Simulation summary

MnFeO3 (space group R3c) by PBE+U → net magnetization 1.75 μ_B/atom
Cu2FeSnSe4 (space group I-42m) by DFT (LDA) → net magnetization 0.00 μ_B/atom
Mn2TiSnO6 (space group R3) by PBE+U → net magnetization 0.00 μ_B/atom
SnCrTe3, sheet by hybrid DFT (HSE06) → net magnetization 0.60 μ_B/atom
CoZnO2 (space group P3m1), ↑↓↑↓ spin stacking of (0001) planes by DFT-PBEsol → net magnetization 0.00 μ_B/atom
FeNi3B3 (space group Cc), +1.6% biaxial strain parallel to (001) by DFT-PBE → net magnetization 0.18 μ_B/atom
Mn3Ni2AgP3 (space group Amm2), +1.6% equibiaxial strain in (001), other strain components zero by DFT (LDA) → net magnetization 0.73 μ_B/atom
GaMn (space group P4/mmm), lattice parameters set to NiMn values by r²SCAN+rVV10 → net magnetization 0.00 μ_B/atom
CoCl2, two-dimensional (2D) nanosheet, εxx = +1.5%, other strain components zero, x ∥ shortest lattice vector by DFT-PBE → net magnetization 1.00 μ_B/atom
LiCo3C (space group Pm-3m), lattice parameters set to ScCo3C values by DFT-PBE → net magnetization 0.42 μ_B/atom
Cu2CdSnO4 (space group P-3m1), at a pressure of 16 GPa by PBE+U+D3(BJ) → net magnetization 0.00 μ_B/atom
LuCoGe3 (space group Cmmm) by DFT-PBE → net magnetization 0.00 μ_B/atom
CoTi (space group Pm-3m) by revTPSS → net magnetization 0.45 μ_B/atom
LuVHg (space group Fmm2) by hybrid DFT (HSE06) → net magnetization 0.00 μ_B/atom
Mn2GaAlGe2 (space group P4mm) by DFT-PBEsol → net magnetization 0.57 μ_B/atom
Fe3Pd4Pt (space group I4/mmm) by DFT (LDA) → net magnetization 1.32 μ_B/atom
ordered MnSe0.75Te0.25 (space group Pmm2), -1.2% axial strain in the [100] direction by DFT (LDA) → net magnetization 0.00 μ_B/atom
Mn2PCl (space group P-6m2) by DFT (LDA) → net magnetization 0.00 μ_B/atom
Cd2MnZnTe4 (space group Cm), +3% uniaxial strain along [100], other dimensions held by DFT-PBE → net magnetization 0.62 μ_B/atom
MnTi2HfO6 (space group R3) by DFT (r2SCAN) → net magnetization 0.55 μ_B/atom
MnFe2Co4Ni5 (space group Pmmm) by DFT (LDA) → net magnetization 1.23 μ_B/atom
Mn4HgPb (space group P-6m2), -1.2% biaxial strain parallel to (10-10) by WC → net magnetization 0.04 μ_B/atom
FeCoPtNi (space group Pmmm), -0.8% biaxial strain parallel to (010) by optB88-vdW → net magnetization 1.40 μ_B/atom [experiment: unstrained Fe0.25Co0.25Ni0.25Pt0.25 (alloy, Fm-3m): saturation moment per atom 1.464 μB (magnetization isotherm at 50 K)]
GeCr2SiSe6 (space group R3) by revPBE → net magnetization 0.60 μ_B/atom